PbSrSn$_2$O$_6$ (P$\bar{6}$m2, #187) / LAK / average volume per atom: 15.5 Å³ per atom
wurtzite ZnTe / RPBE+D3 / average volume per atom: 28.8 Å³ per atom; vs measured: volume 27.59 Å³/atom (diffraction)
Ge$_2$HfZrO$_6$ (P4/mmm, #123) / DFT-PBEsol / average volume per atom: 13.5 Å³ per atom
Si$_4$Ge$_3$C (P$\bar{4}$3m, #215) / AM05 / average volume per atom: 17.9 Å³ per atom
SiSn (P6$_3$mc, #186) / MACE-MPA-0 (machine-learned potential) / average volume per atom: 27.4 Å³ per atom
CaCu5-type YCo$_5$ / DFT-PBEsol / average volume per atom: 13.1 Å³ per atom; vs measured: volume 13.88 Å³/atom (diffraction)
Al$_4$P$_2$AsSb (Pmm2, #25) / DFT-r2SCAN / average volume per atom: 23.1 Å³ per atom
Nb2AsP (Cm), +1.6% uniaxial strain along [100] / PET-OMAD-S (machine-learned potential) / average volume per atom: 16.5 Å³ per atom
Sr$_2$SnNbO$_6$ (Pmm2, #25) / SevenNet-0 (machine-learned potential) (remark: doubtful) / average volume per atom: 14.0 Å³ per atom
HfTaTi$_2$Si$_4$ (Pmmm, #47) / DFT-PBEsol / average volume per atom: 15.2 Å³ per atom
InAlP$_2$ (P3m1, #156), (0001) in-plane biaxial strain of +0.5% / PBE+D3 / average volume per atom: 23.3 Å³ per atom
InLiO (P4/mmm, #123) / DFT-PBE / average volume per atom: 13.8 Å³ per atom
InGaS$_2$ (P6$_3$mc, #186), (0001) in-plane biaxial strain of +3% / PBE+D3(BJ) / average volume per atom: 24.8 Å³ per atom
Cd4ZnSe2Te3 (Imm2) / PET-OMAD-S (machine-learned potential) / average volume per atom: 30.5 Å³ per atom
V2MnCoP2 (R3m) / MACE-MPA-0 (machine-learned potential) / average volume per atom: 13.2 Å³ per atom
GaAl$_2$P$_3$ (P3m1, #156) / PBE+D3(BJ)-ATM+SOC / average volume per atom: 20.3 Å³ per atom
AlB$_2$As$_3$ (P$\bar{3}$m1, #164) / PBE+D3(BJ) / average volume per atom: 16.2 Å³ per atom
Al$_3$TaO$_7$ (C222$_1$, #20) / MACE-MPA-0 (machine-learned potential) / average volume per atom: 10.4 Å³ per atom
ZnIn2SnO6 (P-6m2) / DFT-PBEsol / average volume per atom: 12.7 Å³ per atom
TiNbGe$_2$Si$_2$ (C2, #5) / DFT-PBE / average volume per atom: 15.4 Å³ per atom
Hg$_2$SSe (P$\bar{4}$m2, #115) / DFT-PBE / average volume per atom: 28.9 Å³ per atom
Cu$_2$ScGaO$_4$ (P$\bar{3}$m1, #164) / DFT-PBE / average volume per atom: 12.3 Å³ per atom
BaPtGe (P$\bar{6}$m2, #187) / DFT-PBEsol / average volume per atom: 25.7 Å³ per atom; vs measured: BaPtGe (P213): volume 25.59 Å³/atom (diffraction)
W$_2$CO (Cc, #9), at a pressure of 2 GPa / DFT-PBE / average volume per atom: 10.6 Å³ per atom